First-principles data

Q: What does MACE-MPA-0 (machine-learned potential) give for Zn2SiGeSb4 (space group Pc)?
A: The mean atomic volume is 28.9 Å³ per atom.

Q: What does PBE+D3(BJ) give for WSSe (space group P3m1) (+1.5% uniaxial strain along [11-20], other dimensions held)?
A: The calculated minimum vertical band gap is 0.889 eV.
Measurements on WSSe (alloy, P63/mmc) find an optical gap of 1.77 eV (1 layer, micro-photoluminescence peak).

Q: What does SCAN give for ScKF4 (space group I-4m2)?
A: The calculated minimum vertical band gap is 6.439 eV.

Task: estimate the PET-MAD-S 1.6 (machine-learned potential) result for B20 RuGe (space group P213) (uniaxial [110] strain of -2%).
Answer: mean atomic volume 14.3 Å³ per atom

Task: estimate the DFT-PBEsol result for CoPdGeSi (space group Pm).
Answer: mean atomic volume 13.6 Å³ per atom

Task: estimate the DFT-r2SCAN result for MgFBr (space group P63/mmc) (uniaxial [1-100] strain of +1.2%).
Answer: calculated bandgap energy 4.65 eV

Q: What does DFT-PBEsol give for ordered GaP0.5Sb0.5 (space group P-4m2)?
A: The bulk modulus B_0 is 65 GPa.

Q: What does DFT-PBE give for ZnCdSSe (space group Pmm2) ((010) in-plane biaxial strain of +2%, no out-of-plane cell relaxation)?
A: The strain energy is 6.812 meV atom⁻¹ and the average in-plane normal stress (+ tensile, − compressive) is 2.349 GPa.

Task: estimate the DFT-PBEsol result for Cd2SeTe (space group R3m).
Answer: mean atomic volume 31.2 Å³ per atom

Q: What does DFT-PBE give for SnGeSi4O12 (space group C2) (+2% biaxial strain in the (001) plane, other dimensions held)?
A: The avg. NN distance r_NN is 1.657 angstrom, the shortest Si–neighbor distance in the first coordination shell is 1.625 angstrom and the longest Si–neighbour distance in the first coordination sphere is 1.649 angstrom.

Task: estimate the DFT (LDA) result for WMoO5 (space group I4mm) (remark: doubtful: it includes the strain energy of another functional's geometry).
Answer: formation energy -2.16 eV atom⁻¹

Task: estimate the DFT-r2SCAN result for spinel CdCr2S4 (space group Fd-3m).
Answer: magnetization M 0.86 Bohr magnetons per atom
Measurements on CdCr2S4 (Fd-3m) find a saturation moment per atom of 0.8286 μB (single crystal, 4.5 K, SQUID magnetometry at 1 T).

Q: What does EAM (force field) give for TiMo2Ni9 (space group R3m)?
A: The lowest Γ-point phonon frequency excluding acoustic modes (imaginary reported as negative) is -35.03 cm-1.

Task: estimate the DFT-PBE result for Mo3WS3Te5 (space group Pm).
Answer: calculated minimum vertical band gap 0.954 eV

Task: estimate the PET-MAD-S 1.6 (machine-learned potential) result for SnBiSbTe4 (space group R3m) (remark: doubtful: it includes the strain energy of another functional's geometry).
Answer: formation energy -0.22 eV atom⁻¹

Q: What does PET-OMat-S (machine-learned potential) give for MoW2Si6 (space group C222) (-1.2% biaxial strain parallel to (010))?
A: The lowest Γ-point phonon frequency excluding acoustic modes (imaginary reported as negative) is 145.0 cm-1.